## B1 magnesium telluride, +2% uniaxial strain parallel to [111]
r2SCAN+D3(BJ)+SOC results
volume: 26 Å³ per atom
experimental value: unstrained MgTe (P63mc): volume 32.42 Å³/atom (diffraction)

## tin zinc selenide SnZnSe2 [R-3m]
r2SCAN results
remark: doubtful: it includes the strain energy of another functional's geometry
formation energy: -0.4 eV per atom

## magnesium tin zinc oxide MgSnZn2O4 [Pm]
RPBE results
volume: 15 Å³ per atom

## tungsten molybdenum oxide W3MoO12 [I4mm], 12 GPa
AM05 results
calculated smallest direct gap: 0.421 eV

## FeCrO4 (ferrous chromate), 2D form, uniaxial ΔL/L0 = -1.5% along the in-plane direction orthogonal to a shortest lattice vector
PBE+U results
magnetic moment: 1.0 μB per atom

## Ca3WO6 (tricalcium tungstate) [P21/c], (001) biaxial strain, ε = -0.8%
HSE06@PBE results
calculated smallest direct gap: 5.199 eV

## AlBN2 [Pmm2]
r2SCAN+D3(BJ) results
remark: doubtful
hole mass (harmonic mean over directions): 1.097 m_e

## Hg3Zn3STe5 [P3m1]
r2SCAN results
formation energy: -0.3 eV per atom